First-principles data

1. potassium barium gallium oxide (KBaGaO<sub>3</sub>) (C2/m, No. 12): r²SCAN (remark: doubtful) hole effective mass (harmonic mean over directions) 1.626 m₀
2. FeB (P-6m2): GGA-PBEsol (remark: without LO-TO splitting) maximum zone-center phonon frequency (no LO-TO splitting) 649 cm-1
3. zinc-blende HgTe, uniaxially strained by +2% along [111], zero transverse strain: GGA-PBEsol E<sub>strain</sub> 2.928 meV per atom, σ (uniaxial, tension positive) 1.356 GPa
4. magnesium scandium iridium germanide (MgScIrGe) (F-43m, No. 216): PBEsol0 calculated energy gap 1.52 eV
5. intermetallic LuCoIn<sub>5</sub> (P4/mmm, No. 123): MS1 E<sub>form</sub> -0.26 eV atom⁻¹
6. hafnium titanium zirconium nitride (HfTi<sub>3</sub>Zr<sub>4</sub>N<sub>2</sub>) (Fmmm, No. 69): optB86b-vdW DOS within ~0.4 eV of E<sub>F</sub> 0.972 states/eV per atom
7. potassium sodium phosphide (KNa<sub>2</sub>P) (Pmmn, No. 59): PET-OMAD-S (machine-learned potential) shear modulus (VRH average) 10.77 GPa, Hill-averaged Young's modulus 26.90 GPa, Poisson's ratio ν<sub>H</sub> in the Hill approximation 0.249, longitudinal sound speed in the polycrystalline material 4.299 km/s, polycrystalline transverse sound velocity 2.486 km/s, Debye temperature (elastic) 271.7 K
8. L10 TaIr: GGA-PBEsol second-order elastic constant C<sub>13</sub> 223.0 GPa, second-order elastic constant C<sub>33</sub> 497.4 GPa, second-order elastic constant C<sub>44</sub> 150.6 GPa, isotropically averaged Drude plasma energy 7.686 eV, ħω_p,ab 7.707 eV, free-carrier plasma energy in the c direction 7.644 eV
9. intermetallic Ta<sub>4</sub>Cu<sub>3</sub> (P6/mmm, No. 191): SevenNet-l3i5 (machine-learned potential) bulk elastic modulus 178 GPa
10. intermetallic Au<sub>4</sub>InSn<sub>3</sub> (Pmm2, No. 25), keeping the Au<sub>4</sub>AgSn<sub>3</sub> lattice: GGA-PBEsol lowest optical phonon frequency at Γ (imaginary shown as negative) 30.70 cm-1
11. Cs3TlF4 (R3m), +1% biaxial strain in the (0001) plane: GGA-PBEsol E<sub>strain</sub> 0.498 meV per atom, half-trace of the in-plane stress tensor (compression negative) 0.308 GPa
12. intermetallic ScCu<sub>4</sub>Al (F-43m, No. 216): r²SCAN volume 13.6 Å3/atom
13. NaLiSn2Br6 (R3): r²SCAN calculated E<sub>g</sub>^dir 3.247 eV
14. wurtz-stannite AgCd<sub>2</sub>GaSe<sub>4</sub>: r²SCAN volumetric mass density 5.547 g/cm³, average nearest-neighbor distance 2.503 angstrom, a 8.534 angstrom, b 7.259 angstrom, cell length c 6.943 angstrom, average nearest-neighbor distance at the 4-coordinate Se site 2.599 angstrom [lab value: a = 8.405, b = 7.193, c = 6.843 Å (powder X-ray diffraction, on the paper's own axes); AgCd2GaSe4 (orthorhombic wurtzite superstructure): density = 5.763 g/cm³ (calculated from lattice parameters)]
15. Zr<sub>2</sub>CS (R3m, No. 160): HSE (remark: doubtful: it includes the strain energy of another functional's geometry) E<sub>form</sub> -1.54 eV atom⁻¹
16. ordered AlP<sub>0.5</sub>Sb<sub>0.5</sub> (R3m, No. 160), -3% isotropic strain within the (10-10) plane: HSE calculated energy gap 0.73 eV